In the lab, unstrained Rb2PtCl6 (Fm-3m) shows a volume of 26.81 Å³/atom (diffraction). According to CHGNet 0.3.0 (machine-learned potential), vacancy-ordered double perovskite Rb2PtCl6 (+0.5% biaxial strain in the (001) plane) has an atomic volume of 29 Å³ per atom.

At the PBEsol level, LuIn$_2$BiTe$_4$ (P2/m, #10) (in the LaIn$_2$BiTe$_4$ lattice) (remark: doubtful: differences from other cells or methods may come from unequal k-meshes, smearings or other settings) shows a polycrystalline shear modulus in the Voigt-Reuss-Hill approximation of 18.21 GPa and a Young's modulus (Voigt–Reuss–Hill average) of 44.90 GPa.

According to r2SCAN, SrCoNi$_3$O$_8$ (R$\bar{3}$m, #166) has a density of states within about 0.4 eV of the Fermi energy of 0.390 states/eV per atom, a spin polarisation of the electronic states near the Fermi level of 90.56 % and a largest on-site spin moment of 0.366 Bohr magnetons.

According to r2SCAN, Cu$_5$Co$_3$Ni$_6$ (Cm, #8) has an atomic volume of 11 Å³ per atom.

At the HSE06+D3(BJ) level, HfTiVTe6 (P3m1) (+1.6% biaxial strain in the (0001) plane, other dimensions held) (remark: doubtful: the cells may be in different spin or electronic states, so their differences needn't come from the stated change) shows a net spin moment of 0.1 Bohr magnetons per atom.

According to PBEsol, Mn2Ge (P63/mmc) (+2.25% biaxial strain in the (0001) plane) has an atomic volume of 13 Å³ per atom.

According to r2SCAN, B2 FeSi (+0.5% biaxial strain parallel to (111)) has a strain energy E$_s$ of 0.646 meV per atom and a mean biaxial stress (tension positive) of 1.963 GPa.

At the OFR2 level, AgIn$_8$ (I4/mmm, #139) (at 6 GPa) shows a density of states within about 0.2 eV of the Fermi energy of 0.399 states/eV per atom.

According to HSE06, Pb$_6$S$_2$SeTe$_3$ (C2/m, #12) (+1.5% biaxial strain parallel to (001)) has a calculated lowest direct bandgap of 1.079 eV and a median optical transition energy of 2.773 eV.

According to PET-OMat-S (machine-learned potential), Al$_2$B$_3$As$_3$Sb$_2$ (Imm2, #44) has an atomic volume of 20 Å³ per atom.

At the SevenNet-l3i5 (machine-learned potential) level, Cs2CdSnTeSe3 (Cmc21) shows an E$_f$ of -0.8 eV per atom.

At the PBEsol level, NbNi$_4$Pd$_2$Zn (P$\bar{4}$m2, #115) shows a density of states within about 0.2 eV of the Fermi energy of 0.747 states/eV per atom.